{"formula": "6H-ZnS", "sg": "P63mc", "case": "(10-10) surface, 7.8 Å film", "xc": "DFT-PBE", "mean nearest-neighbour distance [Å]": 2.239, "film thickness measured between the outermost atomic centers [Å]": 7.184, "smallest interatomic separation [Å]": 2.100}
{"formula": "Bi2Cl5F", "sg": "I4/mmm", "xc": "DFT-PBEsol", "V/N [Å³ per atom]": 35.4}
{"formula": "TiSe2", "case": "Ti-site Sc in a sheet, doped with 25% scandium", "xc": "LDA+SOC", "average DOS within approximately ±0.4 eV of the Fermi level [states/eV per atom]": 0.354}
{"formula": "Zr2Hf2N3", "sg": "R3m", "case": "Hf-site Nb (6-fold site), 1/8 substitution", "xc": "SevenNet-0 (machine-learned potential)", "ΔE_sub [eV]": 1.58}
{"formula": "MnP-type PdSi", "sg": "Pnma", "case": "(100) surface, slab thickness = 13.9 Å", "xc": "DFT (LDA)", "remark": "doubtful: it includes the strain energy of another functional's geometry", "surface energy per unit area [J/m²]": 1.94}
{"formula": "In2Zn2MgO6", "sg": "R3m", "case": "O-site N (next to 1 In and 3 Zn), doped with 5.56% nitrogen", "xc": "DFT-PBEsol", "unit-cell edge length a [Å]": 3.419, "length of lattice vector c [Å]": 41.49, "average distance from the dopant site to its 4 nearest neighbors [Å]": 2.032, "volumetric strain based on volume per atom [%]": -0.414}
{"formula": "TaTiGeSi3", "sg": "C2", "case": "(100) surface, slab thickness = 6.4 Å", "xc": "RPBE", "E_vac − E_F [eV]": 4.13}
{"formula": "hexagonal perovskite NiRbCl3", "xc": "DFT-r2SCAN", "V/N [Å³ per atom]": 24.9, "experiment": "volume 24.74 Å³/atom (diffraction)"}